Computed values

DFT-PBEsol gives RbSrCO3F [P-6m2] a wavenumber of the lowest-lying optical phonon at the Brillouin zone centre (negative if imaginary) of 85.29 cm^-1.
DFT-HSE06 gives CaHf₂Ir₂ [I4/mmm] a wavenumber of the lowest-lying optical phonon at the Brillouin zone centre (negative if imaginary) of 110.2 cm^-1.
N12-SX predicts that SrCaAuAs [F4̄3m] has a wavenumber of the lowest-lying optical phonon at the Brillouin zone centre (negative if imaginary) of 68.00 cm^-1.
DFT-PBEsol gives AgInSnTe₃Se [P1] a wavenumber of the lowest-lying optical phonon at the Brillouin zone centre (negative if imaginary) of 41.21 cm^-1.
DFT-r2SCAN predicts that Ga2Se3 [I41md] (+2.4% biaxial strain in the (001) plane) has a wavenumber of the lowest-lying optical phonon at the Brillouin zone centre (negative if imaginary) of 46.55 cm^-1, an average high-frequency dielectric constant of 5.370, a mean long-wavelength refractive index of 2.317 and a double refraction (ne − no) of -0.095. Measurements on unstrained Ga2Se3 (F-43m) find a refractive index of 2.7 (Wemple-DiDomenico fit to the index from reflectance below the gap). Measurements on unstrained Ga2Se3 (phase not stated) find an electronic permittivity of 8.9.
DFT-r2SCAN predicts that MgYZn2Ga [I-4m2] has a wavenumber of the lowest-lying optical phonon at the Brillouin zone centre (negative if imaginary) of 99.10 cm^-1.
PBEsol+U+D3(BJ)-ATM predicts that vanadyl arsenate (VAsO₅) [P4/nmm] (at the lattice parameters of VPO₅) has a wavenumber of the lowest-lying optical phonon at the Brillouin zone centre (negative if imaginary) of -145.0 cm^-1.
optPBE-vdW gives discandium carbide (Sc₂C) [P3̄m1] a wavenumber of the lowest-lying optical phonon at the Brillouin zone centre (negative if imaginary) of 198.7 cm^-1.
DFT-r2SCAN gives Cs₂AuBr [P4/mmm] a wavenumber of the lowest-lying optical phonon at the Brillouin zone centre (negative if imaginary) of 42.17 cm^-1.
PET-OMAD-S (machine-learned potential) predicts that Ga₃AlPAs₃ [R3m] (at the lattice parameters of In₃AlPAs₃) has a wavenumber of the lowest-lying optical phonon at the Brillouin zone centre (negative if imaginary) of 51.29 cm^-1.
MACE-MPA-0 (machine-learned potential) predicts that CdSb₂ [I4₁22] ((110) plane strained biaxially by +0.75%) has a wavenumber of the lowest-lying optical phonon at the Brillouin zone centre (negative if imaginary) of 29.62 cm^-1.
DFT-r2SCAN predicts that In₄B₂As₃Sb₃ [P3m1] (at the lattice parameters of Ga₄B₂As₃Sb₃) has a wavenumber of the lowest-lying optical phonon at the Brillouin zone centre (negative if imaginary) of -27.80 cm^-1.
DFT (LDA) predicts that indium phosphide (InP) (under biaxial strain of +2% in the (110) plane, other dimensions fixed) has a wavenumber of the lowest-lying optical phonon at the Brillouin zone centre (negative if imaginary) of 288.1 cm^-1.
DFT-PBEsol gives Cd4Co [I4/m] a wavenumber of the lowest-lying optical phonon at the Brillouin zone centre (negative if imaginary) of 57.04 cm^-1.
DFT-PBEsol gives YScAl₂N₄ [P4mm] a wavenumber of the lowest-lying optical phonon at the Brillouin zone centre (negative if imaginary) of -195.1 cm^-1.
DFT-PBEsol gives NaInSnF₆ [P312] (under biaxial strain of +1% in the (0001) plane, other dimensions fixed) a wavenumber of the lowest-lying optical phonon at the Brillouin zone centre (negative if imaginary) of 51.43 cm^-1.